{"compound": "wurtzite ZnSe", "space_group": "P63mc", "experiment": "volume = 22.39 Å³/atom (diffraction)", "method": "PET-MAD-S 1.6 (machine-learned potential)", "average volume per atom [Å^3/atom]": 23}
{"compound": "GeScSbTe4", "space_group": "R3m, rhombohedral", "method": "rev-vdW-DF2", "remark": "doubtful: the gap is so narrow that the bands may be inverted", "average electron effective mass [m_e]": 0.11}
{"compound": "NiCoIn", "space_group": "P63/mmc", "system": "on the lattice of NiAuIn", "method": "PBE", "mean distance to the closest neighbouring atom [Å]": 2.714, "mean distance d_avg of the 11 nearest atoms from the Co site [Å]": 2.881}
{"compound": "Li2SnWO6 (lithium tin tungsten oxide)", "space_group": "P4/m, tetragonal", "system": "at 5 GPa", "method": "PBEsol", "average volume per atom [Å^3/atom]": 11}
{"compound": "YMn3V3Ge6", "space_group": "P6mm", "method": "PET-OMat-S (machine-learned potential)", "remark": "without LO-TO splitting", "highest optical phonon frequency at Γ [cm-1]": 309}
{"compound": "Heusler MnCo2Ge", "method": "PBE", "remark": "without LO-TO splitting", "highest optical phonon frequency at Γ [cm-1]": 264}
{"compound": "Mg3CuO4 (magnesium copper oxide)", "space_group": "Pm-3m, cubic", "system": "same cell size and shape as Mg3CdO4", "method": "MACE-MPA-0 (machine-learned potential)", "compression modulus [GPa]": 86}
{"compound": "ordered Mg0.75Zn0.25O", "space_group": "Pmm2, orthorhombic", "method": "PBEsol", "lattice parameter a [Å]": 3.492, "lattice constant b [Å]": 4.231, "c-axis lattice parameter [Å]": 6.024, "ρ_calc [g/cm^3]": 3.774, "mean distance to the closest neighbouring atom [Å]": 2.007}